Calculated properties

CoWP (space group Pnma), +4.5% shear, axes [100] and [010] / DFT (PBE) / mean NN distance: 2.254 Å / shortest W–neighbor distance in the first coordination shell: 2.386 Å / first-shell W bond distance (max.): 3.093 Å
Ba3GeSe4 (space group P4/mmm) / PET-OMAD-S (machine-learned potential) / polycrystalline shear modulus in the Voigt-Reuss-Hill approximation: 21.21 GPa / E_VRH: 54.37 GPa / C11: 68.91 GPa / C12: 42.93 GPa / C13: 13.64 GPa / C33: 95.90 GPa
ZrMo₂O₈ (space group C2/c), -3% (010) biaxial strain / HSE06@PBE / calculated bandgap: 4.66 eV
BaSrCaMgSi₂O₈ (space group P3m1), under uniaxial strain of -1.5% in the [0001] direction / DFT (PBE) / lattice parameter a: 5.546 Å / c: 6.874 Å / theoretical density: 4.294 g/cm^3 / mean NN distance: 1.844 Å / shortest Si–neighbor distance in the first coordination shell: 1.604 Å / first-shell Si bond distance (max.): 1.657 Å
CuInPCl (space group I212121), -1% biaxial strain in the (001) plane / DFT (PBEsol) / lattice parameter a: 5.624 Å / b lattice parameter: 5.883 Å / c: 10.88 Å / theoretical density: 4.517 g/cm^3 / mean NN distance: 2.331 Å / shortest P–neighbor distance in the first coordination shell: 2.200 Å
LuYSc₂O₆ (space group P4/mmm) / DFT (PBEsol) / theoretical density: 6.005 g/cm^3 / mean NN distance: 2.141 Å / lattice parameter a: 3.962 Å / c: 7.924 Å / mean bond length between the Lu site and its 12 nearest neighbours: 2.789 Å
AgCuCr₂O₄ (space group C2/m), +2.25% shear, axes [100] and [010] / DFT (PBEsol) (remark: doubtful) / shear stress: 0.565 GPa
MgZnSc₄O₈ (space group F4̄3m) / DFT (PBE) / hole effective mass m_h* harmonically averaged over directions: 1.106 mₑ
NaZnAs (space group P4/nmm) / PBE+D3(BJ) / enthalpy of formation: -0.45 eV/atom
ZrPtS₄ (space group P2/m) / PBE+D3(BJ) / volume: 19.7 A^3/atom
L10 PtZn (space group P4/mmm), -3.6% biaxial strain in the (001) plane / DFT (PBE) / lowest zone-centre optic mode frequency (negative when imaginary): 139.8 cm⁻¹
orthorhombic tridymite (SiO₂) (space group C222₁) / DFT (PBE) / calculated bandgap: 5.52 eV; vs measured: SiO2 (amorphous, fused silica): band gap = 9.0 eV (298 K)
BaSr₂Ru₃O₉ (space group P4/mmm) / MACE-MPA-0 (machine-learned potential) / C44: 66.16 GPa
KRbCd₂O₃ (space group R3̄m), pressurized to 3 GPa / DFT (PBE) / volume: 24.0 A^3/atom
BVO₄ (space group Cmmm) / TPSS / calculated smallest direct gap: 0.263 eV
rutile SnO₂, under uniaxial strain of -2% in the [001] direction / rigid-ion Morse (force field) / lowest zone-centre optic mode frequency (negative when imaginary): 169.9 cm⁻¹
rock-salt NaF / DFT (PBE) / average high-frequency dielectric constant: 1.864 / mean long-wavelength refractive index: 1.365 / birefringence (n_e − n_o): 0.000; vs measured: electronic permittivity = 1.74, refractive index = 1.327 (villiaumite, at 589 nm)
Pt₂PdNiSi₄ (space group Pm) / BLYP / enthalpy of formation: -0.39 eV/atom
Sn3Si7 (space group R3m), +1.5% biaxial strain in the (0001) plane / GFN1-xTB (tight binding) / E(ε) − E(0): 3.702 meV atom⁻¹ / direction-averaged in-plane stress σ_ip (positive for tension): 1.627 GPa
Ba₂TiZrO₆ (space group P4/mmm), pressurized to 4.5 GPa / DFT (PBEsol) (remark: doubtful) / hole effective mass m_h* harmonically averaged over directions: 1.157 mₑ
FePI (space group Pmn2₁) / DFT (PBEsol) / effective mass of electrons: 1.49 mₑ
ZrWO₅ (space group Pm) / PET-OMat-S (machine-learned potential) / bulk modulus B_0: 102 GPa
GeSn5N8 (space group Pm), +4.5% shear strain between [001] and [010] / PET-OMat-S (machine-learned potential) / E(ε) − E(0): 2.475 meV atom⁻¹ / shear stress: 1.370 GPa
Cs₂S₃ (space group Cmc2₁) / DFT (PBEsol) / first-shell S bond distance (max.): 2.090 Å
SnGeSi₄ (space group P3m1) / DFT-LDA / enthalpy of formation: 0.10 eV/atom
InGaAlN₃ (space group P3m1) / PET-MAD-S 1.6 (machine-learned potential) (remark: without LO-TO splitting) / highest Γ-point phonon frequency: 807 cm⁻¹
hcp Cd, +1% (0001) biaxial strain / AM05 (remark: doubtful) / mean density of states in a window of roughly ±0.2 eV centred on E_F: 0.257 states/eV per atom
ε-FeSi (space group P213) / DFT (PBEsol) / theoretical density: 6.450 g/cm^3 / mean NN distance: 2.269 Å / lattice parameter a: 4.421 Å / mean bond length between the Fe site and its 13 nearest neighbours: 2.529 Å; vs measured: density = 6.1 g/cm³, a = 4.489 Å (B20, 298 K)
YVO₂Se₂ (space group P4̄m2) / PBE+rVV10L+U (remark: doubtful: it relaxed to a cell whose proportions differ from the given one's by over 8%) / volume: 19.6 A^3/atom
Ta₃VO₈ (space group P2/m), +2% (001) biaxial strain / DFT (PBE) / net magnetic moment μ: 0.23 Bohr magnetons per atom
SnPbGe2Se4 (space group Pm), +1.5% biaxial strain in the (001) plane / DFT-LDA / effective mass of electrons: 0.26 mₑ
AgCuIn₄ (space group I422) / r²SCAN+D3(BJ) / mean density of states in a window of roughly ±0.2 eV centred on E_F: 0.359 states/eV per atom